Nb4W2Mo3 (P-3m1); r2SCAN (remark: 62% if the elements aren't told apart); share of the equilibrium shape on its main form of face: 33 %
Fe2Co5Ni5 (C2/m); r2SCAN; volume: 10.8 Å³/atom
Sr2HfS4 (Pbam); r²SCANh; volume: 24.9 Å³/atom
orthorhombic GaRuMg (Cmcm, #63); r2SCAN; density: 6.88 g/cm³; energy above competing phases: 30 meV/atom; cohesive energy: 3.88 eV/atom; states at Fermi level: 0.36 per eV per atom
monoclinic CaS2C2N2 (C2/c, #15); HSE06; volume: 17.8 Å³/atom; vs experiment: volume 17.37 Å³/atom (diffraction)
β-TiLi2O3 (C2/c, #15); HSE06; computed least direct gap: 4.95 eV
cubic Rh2LiAs (Fm-3m, #225), (100) facet; r2SCAN; work function: 3.52 eV
monoclinic Nb2ZrZnO8 (P2, #3); HSE06; computed band gap: 4.84 eV
orthorhombic Ti2CaSrO6 (Cmcm, #63), (001) facet; r2SCAN; surface energy: 1.21 J/m2
KCdSb (P4/nmm), (001) surface; r²SCAN+rVV10; surface energy: 0.22 J/m2
Ca3Al8IrO16 (Cm); r2SCAN; energy of formation: -3.00 eV/atom
cubic Zn2PtTi (Fm-3m, #225), (110) facet; r2SCAN; work function: 4.53 eV